Calculated properties

We ran GFN1-xTB (tight binding) on B1 InP (external pressure of 1 GPa) and found that its G_VRH is 51.78 GPa, its Hill-averaged Young's modulus is 133.4 GPa, its c11 is 277.9 GPa, its c12 is 18.59 GPa, its c44 is 24.89 GPa and its ν (Hill average) is 0.288. In the lab, InP (F-43m) at ambient pressure shows a shear modulus of 33 GPa, a Young's modulus of 89 GPa and a Poisson's ratio of 0.36.
We ran HSE06+D3 on C6H14Cl4CoAs2 (P21/c) and found that its max. atomic spin moment ms is 2.638 μB.
We ran r²SCAN+D3(BJ) on GaBNSb (Cmm2) and found that its formation energy per atom is 0.2 eV per atom.
When CaZn (Cmcm) (strained +2.4% in shear between [100] and [010]) is calculated with GGA-PBEsol (remark: doubtful), the ⟨vF⟩ is 4.464 10⁵ m/s.
When ZrSn (Cmcm) is calculated with GGA-PBEsol, the cell volume per atom is 22 Å^3/atom.
When ordered ZrS1.25Se0.5Te0.25 (P3m1) (external pressure of 6 GPa) is calculated with DFT-LDA (remark: doubtful: the average over energy may be far from the value at the Fermi level itself, and can even change the other way), the DOS within ~0.4 eV of EF is 0.462 states/eV per atom.
When ordered MoTaS2.5Te1.5 (P3m1) is calculated with rSCAN, the max. atomic spin moment ms is 0.404 μB.
We ran GFN1-xTB (tight binding) on 2H-WSe2 (strained +3.38% in shear between [1-100] and [11-20]) and found that its hole effective mass (harmonic mean over directions) is 0.770 m_0, its energy difference ΔE with respect to the unstrained lattice is 5.323 meV/atom and its shearing stress is 2.671 GPa. In experiments on WSe2 (1H monolayer, P63/mmc), the hole mass is 0.4 m_e (monolayer, doped, scanning SET compressibility).